{"compound": "simple cubic P", "method": "GGA-PBE", "V/N [Å3/atom]": 14.7, "experiment": "P (Cmce): volume 19.03 Å³/atom (293 K, diffraction)"}
{"compound": "SnBrF", "space_group": "Pnma", "method": "r²SCAN+rVV10", "formation enthalpy [eV per atom]": -1.64}
{"compound": "Cs2Ti2O5", "space_group": "C2/m", "method": "HSEsol", "V/N [Å3/atom]": 17.3}
{"compound": "CaTa2O4", "space_group": "Pnnm", "method": "r²SCAN", "rigidity modulus [GPa]": 113, "Young's modulus E [GPa]": 279}
{"compound": "TiTa3C4", "space_group": "I4/mmm", "method": "r²SCAN", "magnetic moment [μB per atom]": 0.00}
{"compound": "NaHI2", "space_group": "R-3m", "method": "GGA-PBE", "rigidity modulus [GPa]": 2.2, "Young's modulus E [GPa]": 6}
{"compound": "CsReCl4", "space_group": "P4/mmm", "method": "HSE", "computed band gap [eV]": 2.76}
{"compound": "GdMg6Ag", "space_group": "Fm-3m", "method": "r²SCAN", "theoretical density [g/cm^3]": 3.64, "energy relative to competing phases [meV/atom]": 154, "crystal binding energy relative to isolated atoms [eV per atom]": 2.11, "density of states at the Fermi level [per eV per atom]": 0.38}
{"compound": "NiFe5O8", "space_group": "R-3m", "method": "r²SCAN", "V/N [Å3/atom]": 10.3}
{"compound": "RbCa2InBr6", "space_group": "Pmn21", "method": "r²SCAN+rVV10", "formation enthalpy [eV per atom]": -1.94}
{"compound": "W2Mn3B5", "space_group": "Cmcm", "method": "r²SCAN", "formation enthalpy [eV per atom]": -0.43}
{"compound": "Li2Zr5N7", "space_group": "R3m", "method": "r²SCAN", "formation enthalpy [eV per atom]": -1.60}